Simulation summary

Calculations on HfNbSi₂ (P4/mmm) with optB86b-vdW yield a V/N of 17.9 Å^3/atom.

Calculations on D022 NbAl₃ (I4/mmm) (at a pressure of 5 GPa) with PBEsol yield a V/N of 15.1 Å^3/atom.

With MS2, we obtain for 3C-GaP a V/N of 20.7 Å^3/atom. As measured, it has a volume of 20.24 Å³/atom (diffraction).

Calculations on hexagonal graphite (C) (+2.4% equibiaxial strain in (0001)) with PBE+D2 yield a V/N of 9.0 Å^3/atom. In experiments on unstrained C (P63/mmc), the volume is 8.82 Å³/atom (diffraction).

With PET-OMAD-S (machine-learned potential), we obtain for PtCuAl₂ (P6̄m2) a V/N of 14.2 Å^3/atom.

Calculations on zinc-blende BeS (F-43m) (at 9 GPa) with PET-OMAD-S+D3(BJ) (machine-learned potential) yield a V/N of 12.7 Å^3/atom.

With r²SCAN+D3(BJ), we obtain for rock-salt NaF (+1% uniaxial deformation along [111]) a V/N of 12.0 Å^3/atom. Experiment gives unstrained NaF (Fm-3m) a volume of 12.44 Å³/atom (303 K, diffraction).

With RPBE, we obtain for alpha-Al (-1% uniaxial deformation along [110]) a V/N of 16.7 Å^3/atom. As measured, unstrained Al (Fm-3m) has a volume of 16.41 Å³/atom (diffraction).

With Vashishta (force field), we obtain for 2H-SiC (P6₃mc) (at a pressure of 1.5 GPa) a V/N of 10.1 Å^3/atom. In experiments on SiC (P63mc) at ambient pressure, the volume is 10.34 Å³/atom (diffraction).

Calculations on CaAl2Si2-type BaMg₂As₂ with PBE yield a V/N of 27.4 Å^3/atom.

Calculations on WMoCuAl₅ (P4/mmm) with EAM (force field) yield a V/N of 16.2 Å^3/atom.

With PBEsol, we obtain for Cs₂TiCl₆ (Fm3̄m) a V/N of 29.3 Å^3/atom. When it is measured, the volume is 29.64 Å³/atom (diffraction).

With LDA, we obtain for NaSbF₆ (Fm3̄m) (+1.5% uniaxial deformation along [111]) a V/N of 17.3 Å^3/atom. In the lab, unstrained NaSbF6 (Fm-3m) shows a volume of 17.13 Å³/atom (diffraction).

With PET-MAD-S 1.6 (machine-learned potential), we obtain for Li3Sb (Fm-3m) (-0.5% uniaxial strain along [111]) a V/N of 17.4 Å^3/atom. In experiments on unstrained Li3Sb (Fm-3m), the volume is 17.64 Å³/atom (diffraction).

Calculations on purple plague (AuAl₂) with SevenNet-l3i5 (machine-learned potential) yield a V/N of 18.6 Å^3/atom. Experiment gives it a volume of 18.00 Å³/atom (diffraction).

With PBE, we obtain for KH (Fm-3m) a V/N of 23.1 Å^3/atom. As measured, KH (Fm-3m) has a volume of 23.15 Å³/atom (diffraction).

Calculations on bcc Mo (at a pressure of 2.5 GPa) with LDA yield a V/N of 15.0 Å^3/atom. In experiments on Mo (Im-3m) at ambient pressure, the volume is 15.57 Å³/atom (diffraction).

Calculations on hexagonal TiB₂ with PBEsol yield a V/N of 8.4 Å^3/atom. Experimentally, it has a volume of 8.55 Å³/atom (diffraction).

Calculations on ZrGa₃ (I4/mmm) with r2SCAN yield a V/N of 17.2 Å^3/atom. In the lab, ZrGa3 (I4/mmm) shows a volume of 17.21 Å³/atom (diffraction).

Calculations on ScInGaN₃ (P3m1) with PBEsol yield a V/N of 11.0 Å^3/atom.

With PBEsol, we obtain for Pt2Si (I4/mmm) a V/N of 15.3 Å^3/atom. In the lab, it shows a volume of 15.49 Å³/atom (diffraction).

With PBE, we obtain for InAuPdSn (P3m1) a V/N of 21.9 Å^3/atom.

With PET-OMat-S (machine-learned potential), we obtain for rock-salt CdTe a V/N of 28.9 Å^3/atom. In experiments on CdTe (F-43m), the volume is 34.01 Å³/atom (diffraction).

With PBEsol, we obtain for L10 NiCu (P4/mmm) a V/N of 10.8 Å^3/atom.